Computed values

With BEEF-vdW, with its ensemble's spread, we obtain for inverse Heusler Fe<sub>2</sub>CoSi a formation energy of -0.34 eV per atom. Calculations on Ni3Sn-type lanthanum trialuminide (P6<sub>3</sub>/mmc) with LAK yield a formation energy of -0.47 eV per atom. As measured, it has a formation enthalpy of -176 kJ/mol (powder, direct calorimetry). Calculations on monoclinic gallium telluride (C2/m) with r²SCAN+rVV10, corrected for spin-orbit coupling yield a formation energy of -0.41 eV per atom. When it is measured, the formation enthalpy is -78 kJ/mol (298 K, calorimetry). With revTPSS, we obtain for delta-titanium hydride (Fm-3m) a formation energy of -0.52 eV per atom. In the lab, it shows a formation enthalpy of -144 kJ/mol, or -0.497 eV/atom (cubic, 298 K). Calculations on rhombohedral potassium iodate with r²SCAN+rVV10, corrected for spin-orbit coupling yield a formation energy of -1.03 eV per atom. As measured, KIO3 (P1) has a formation enthalpy of -119.5 kcal/mol (single crystal, 298 K). Calculations on monoclinic gallium(III) selenide with PBE yield a formation energy of -0.58 eV per atom. Experimentally, Ga2Se3 (phase not stated) has a formation enthalpy of -406 kJ/mol. Calculations on matlockite-type barium chloride fluoride with MS2 yield a formation energy of -3.40 eV per atom. With LAK, we obtain for Fe<sub>2</sub>Ge<sub>3</sub> (P-4c2) a formation energy of 0.33 eV per atom. With revPBE, we obtain for Cs2Ba3(P2O7)2 (P212121) a formation energy of -2.49 eV per atom. Calculations on EuZnGeS<sub>4</sub> (Fddd) with r²SCANh yield a formation energy of -1.15 eV per atom. With AM05, we obtain for Heusler Ni2MnSn (Fm-3m) a formation energy of -0.17 eV per atom. In experiments on it, the formation enthalpy is -119 kJ/mol, or -0.308 eV per atom (give or take 0.03, by high-temperature direct reaction calorimetry). With B3LYP, we obtain for lithium magnesium phosphate (Pnma) a formation energy of -2.77 eV per atom. With revPBE, we obtain for D022 VNi<sub>3</sub> (I4/mmm) a formation energy of -0.24 eV per atom. With HSEsol, we obtain for C15 CaAl<sub>2</sub> (Fd-3m) a formation energy of -0.34 eV per atom. Experimentally, it has a formation enthalpy of -100 kJ/mol. Calculations on magnesite (magnesium carbonate) with BLYP yield a formation energy of -2.09 eV per atom. As measured, MgCO3 (R-3c) has a formation enthalpy of -1105 kJ/mol (298 K). Calculations on LuCo<sub>3</sub> (R-3m) with MS2 yield a formation energy of -0.14 eV per atom. Calculations on monoclinic chlorate of potash with r²SCAN+D4 yield a formation energy of -0.85 eV per atom. Experimentally, KClO3 (P21/m) has a formation enthalpy of -397.73 kJ/mol (298.15 K). With r²SCAN+D4, we obtain for niobium iron antimonide (F-43m) a formation energy of -0.27 eV per atom. With HSE06, we obtain for RbFeMo2O8 (P-3m1) a formation energy of -1.99 eV per atom. With BLYP, we obtain for c-zirconium(IV) nitride (I-43d) a formation energy of -1.43 eV per atom. With vdW-DF-cx, we obtain for Magnéli phase V<sub>5</sub>O<sub>9</sub> a formation energy of -2.48 eV per atom. When it is measured, the formation enthalpy is -3380.4 kJ/mol (298 K). With MACE-MPA-0 (a learned potential that was trained on PBE), at its own relaxed structure and not DFT's, we obtain for CsCl-type TiRu a formation energy of -0.77 eV per atom. In the lab, TiRu (Pm-3m) shows a formation enthalpy of -154 kJ/mol (calorimetry). With r²SCAN+rVV10, we obtain for BaMn<sub>2</sub>Sb<sub>2</sub> (I4/mmm) a formation energy of -0.74 eV per atom. With rVV10, we obtain for Na<sub>2</sub>Ga<sub>2</sub>GeS<sub>6</sub> (Fdd2) a formation energy of -0.84 eV per atom.